First-principles data

LAK run on CrIr₃ (No. 221) finished: formation energy from the elements = -0.2 eV per atom
r2SCAN run on Cd3Zn2Se3TeS (Cm) finished: formation energy from the elements = -0.7 eV per atom
SCAN+rVV10 run on Co₃Pt₂Ni₃ (No. 166) (remark: doubtful: it includes the strain energy of another functional's geometry) finished: formation energy from the elements = -0.1 eV per atom
PBEsol run on CsZrI₃ (No. 194) finished: formation energy from the elements = -1.3 eV per atom
MACE-MPA-0+D3(BJ) (machine-learned potential) run on HfSiO₄ (No. 47) finished: formation energy from the elements = -3.1 eV per atom; vs expt.: HfSiO4 (I41/amd): formation enthalpy -2050 kJ/mol (powder, 298 K, drop solution calorimetry)
LDA run on Cs₂CdGeO₄ (No. 82) (remark: doubtful: it includes the strain energy of another functional's geometry) finished: formation energy from the elements = -1.8 eV per atom
HSE06 run on ZrCoGe (No. 194) (remark: doubtful: it includes the strain energy of another functional's geometry) finished: formation energy from the elements = -0.4 eV per atom
r2SCAN run on ordered Ba₀.₂Sr₀.₈O (No. 12) finished: formation energy from the elements = -3.0 eV per atom